First-principles data

r2SCAN run on Nb₂CuSi₂ [Immm] finished: modulus of rigidity = 111 GPa, Young's modulus E = 281 GPa
r²SCAN+rVV10 run on Sr2ZnAsN [P21/m] finished: modulus of rigidity = 37 GPa, Young's modulus E = 91 GPa
r²SCAN+rVV10 run on LiAsF₆·3H₂O [P6₃mc] finished: modulus of rigidity = 13 GPa, Young's modulus E = 33 GPa
r2SCAN run on MgPt2 [Fd-3m] finished: modulus of rigidity = 57 GPa, Young's modulus E = 153 GPa
r2SCAN run on Co₃Al₂Si [P3̄m1] finished: modulus of rigidity = 118 GPa, Young's modulus E = 298 GPa
r²SCAN+U run on NiTi₂(PO₄)₃ [R3̄c] finished: modulus of rigidity = 64 GPa, Young's modulus E = 167 GPa
PBEsol run on Sc2ZrCo [Pnma] finished: modulus of rigidity = 31 GPa, Young's modulus E = 83 GPa
r²SCAN+rVV10 run on cubic perovskite BaZrO₃ finished: modulus of rigidity = 103 GPa, Young's modulus E = 256 GPa [experiment: shear modulus 103 GPa, Young's modulus 240.5 GPa (polycrystal, 96% dense, 298 K)]
r²SCAN+U run on Sr2Cu(AsO4)2 [C2/m] finished: modulus of rigidity = 20 GPa, Young's modulus E = 54 GPa
r2SCAN run on CaTi₂SnO₆ [Amm2] finished: modulus of rigidity = 53 GPa, Young's modulus E = 134 GPa
r²SCAN+U run on KBaGdMo₃O₁₂ [C2] finished: modulus of rigidity = 29 GPa, Young's modulus E = 75 GPa
r2SCAN run on Co₃Ni [P6₃/mmc] finished: modulus of rigidity = 115 GPa, Young's modulus E = 294 GPa
r²SCAN+rVV10 run on Sb2P3Te9 [P21/c] finished: modulus of rigidity = 12 GPa, Young's modulus E = 29 GPa
r²SCAN+rVV10 run on NaAgPdSe₂ [Cmc2₁] finished: modulus of rigidity = 16 GPa, Young's modulus E = 43 GPa
r2SCAN run on CdAs2 [I4122] finished: modulus of rigidity = 22 GPa, Young's modulus E = 56 GPa
r2SCAN run on MnCo₆Al₅ [Cmmm] finished: modulus of rigidity = 114 GPa, Young's modulus E = 282 GPa